DFT results

formula, symmetry, case, functional, remark, result, experiment
Pb3Ge5, #156, -, DFT (r2SCAN), -, volume 28.7 Å³/atom, -
CdZnTeSe, #24, -, Stillinger-Weber (force field), -, volume 28.0 Å³/atom, -
IrAsI, -, freestanding sheet, DFT (LDA), -, lattice constant a 3.745 Å; mean distance to the nearest neighbour 2.529 Å; height between the outermost atoms 2.799 Å; shortest distance from As to its first shell of neighbours 2.397 Å; longest distance from As to its first shell of neighbours 2.397 Å, -
Zr3Ag4Ge2, #189, (0001) in-plane biaxial strain of -1%, rVV10, -, density of states within about 0.2 eV of the Fermi level 0.444 states/eV per atom, -
Mn3O4, Fdd2, -, DFT (r2SCAN), -, net moment 0.00 μB/atom, "Mn3O4 (I41/amd): net moment 0.264 μB/atom (the net moment of a spiral magnetic structure, on a single crystal)"
Sc3AlO6, #146, -, DFT-PBEsol, -, density 4.002 g/cm³; mean distance to the nearest neighbour 1.972 Å; lattice constant a 5.185 Å; lattice constant c 13.78 Å; mean distance from the Sc site to its 6 nearest neighbours 2.115 Å, -
WHfSi2, P-6m2, -, DFT-PBE, -, density of states within about 0.2 eV of the Fermi level 0.457 states/eV per atom; mean Fermi velocity 4.319 10⁵ m/s; shear modulus (Hill average) 75.49 GPa; Young's modulus (Hill average) 195.2 GPa; elastic constant C11 209.6 GPa; elastic constant C12 85.99 GPa, -
WMoSe4, #187, (0001) in-plane biaxial strain of +2%, HSE06@PBE, -, calculated smallest direct gap 1.750 eV, "unstrained WMoSe4 (alloy, P63/mmc): smallest direct gap 1.56 eV (optical absorption at room temperature)"
ZnGa2PbO6, #187, -, DFT (r2SCAN), -, energy of formation -1.20 eV/atom, -
wurtzite CdTe, P63mc, "+1.5% uniaxial strain along [1-100], other dimensions held", DFT-PBE, -, lowest optical phonon at the zone centre (negative if imaginary) 27.74 cm⁻¹, -
Sn4TeS3Se4, #156, -, DFT-PBE, doubtful: it includes the strain energy of another functional's geometry, energy of formation -0.29 eV/atom, -
Pt2NCl, P-4m2, -0.8% biaxial strain in the (001) plane, DFT-PBEsol, without LO-TO splitting, top optical phonon 742 cm-1, -